DFT results

| Crystal | Space group | System | Functional | Remark | Result | lab value |
|---|---|---|---|---|---|---|
| Al2RhRu | Fm-3m | - | PET-MAD-S 1.6 (machine-learned potential) | - | VRH shear modulus G 109.9 GPa; VRH Young's modulus 277.5 GPa; C11 327.3 GPa; C12 128.2 GPa; C44 117.4 GPa; Hill-averaged Poisson ratio 0.262 | - |
| Al4NPAs2 | Cm | - | PBEsol | - | VRH shear modulus G 41.20 GPa; VRH Young's modulus 106.6 GPa; Hill-averaged Poisson ratio 0.294; estimated Vickers hardness (empirical correlation) 6.222 GPa; speed of sound (longitudinal, polycrystalline) 6.444 km s⁻¹ | - |
| ordered PtGe0.5Si0.5 | Pm | - | PET-OMat-S (machine-learned potential) | - | VRH shear modulus G 45.49 GPa; VRH Young's modulus 123.7 GPa | - |
| R8 Ge | R-3 | - | PET-MAD-S 1.6 (machine-learned potential) | - | VRH shear modulus G 42.45 GPa; VRH Young's modulus 102.7 GPa; energy relative to the P63/mmc phase 179.3 meV per atom; Hill-averaged Poisson ratio 0.210; estimated Vickers hardness (empirical correlation) 6.410 GPa; speed of sound (longitudinal, polycrystalline) 4.479 km s⁻¹ | Ge (Fd-3m): shear modulus = 55 GPa (polycrystal, 298 K), Young's modulus = 141 GPa (orientation average), Poisson's ratio = 0.207 (isotropic average of measured elastic constants), microindentation hardness = 7.8 GPa, longitudinal speed of sound = 5400 m/s |
| AlO6TlZr2 | Amm2 | - | SevenNet-0 (machine-learned potential) | - | VRH shear modulus G 16.02 GPa; VRH Young's modulus 43.02 GPa | - |
| Al5P4Sb | I-4 | - | GFN1-xTB (tight binding) | - | VRH shear modulus G 33.92 GPa; VRH Young's modulus 87.33 GPa; C11 106.7 GPa; C12 45.57 GPa; C13 53.15 GPa; C33 98.45 GPa | - |
| In2AlPAs2 | Imm2 | - | PET-MAD-S 1.6 (machine-learned potential) | - | VRH shear modulus G 31.71 GPa; VRH Young's modulus 81.52 GPa | - |
| As2FeV | P-3m1 | - | PET-OMat-S (machine-learned potential) | - | VRH shear modulus G 55.31 GPa; VRH Young's modulus 144.8 GPa; C11 155.7 GPa; C12 91.36 GPa; C13 122.9 GPa; C33 181.0 GPa | - |
| chalcopyrite silver indium telluride | - | - | PBEsol | - | VRH shear modulus G 14.48 GPa; VRH Young's modulus 39.19 GPa; C11 56.16 GPa; C12 38.63 GPa; C13 38.62 GPa; C33 56.04 GPa | - |
| rubidium aluminate (RbAlO2) | Fd-3m | - | LAK | - | VRH shear modulus G 47.94 GPa; VRH Young's modulus 124.5 GPa; C11 130.6 GPa; C12 89.43 GPa; C44 83.45 GPa | - |
| AgBGe | P63/mmc | - | MACE-MPA-0 (machine-learned potential) | doubtful: it relaxed to a cell whose proportions differ from the given one's by over 8% | VRH shear modulus G 18.92 GPa; VRH Young's modulus 53.74 GPa; C11 212.9 GPa; C12 144.7 GPa; C13 66.38 GPa; C33 119.0 GPa | - |
| Pt3Si8Ta5 | Pm | - | PET-OMAD-S (machine-learned potential) | - | VRH shear modulus G 57.21 GPa; VRH Young's modulus 155.4 GPa; Hill-averaged Poisson ratio 0.358; speed of sound (longitudinal, polycrystalline) 4.660 km s⁻¹; aggregate shear-wave velocity V_S 2.191 km s⁻¹; θ_D from the mean sound velocity 298.2 K | - |
| Mo2N3Ti | P63/mmc | - | PET-OMat-S (machine-learned potential) | - | VRH shear modulus G 193.1 GPa; VRH Young's modulus 480.5 GPa; E − E(P-3m1 ordering) -0.553 meV per atom | - |
| fluorite-type mercuric fluoride | - | at the lattice parameters of CdF2 | PET-OMAD-S (machine-learned potential) | - | VRH shear modulus G 17.90 GPa; VRH Young's modulus 51.78 GPa; C11 201.7 GPa; C12 142.2 GPa; C44 12.57 GPa; Hill-averaged Poisson ratio 0.447 | - |
| Ba2NbO6Ti | P4/mmm | - | MACE-MPA-0 (machine-learned potential) | - | VRH shear modulus G 87.56 GPa; VRH Young's modulus 221.7 GPa; C11 285.6 GPa; C12 96.83 GPa; C13 98.70 GPa; C33 263.2 GPa | - |
| K4SrSe2I2 | P4/mmm | - | PET-OMat-S (machine-learned potential) | - | VRH shear modulus G 2.39 GPa; VRH Young's modulus 6.71 GPa; C11 14.44 GPa; C12 13.28 GPa; C13 8.00 GPa; C33 14.79 GPa | - |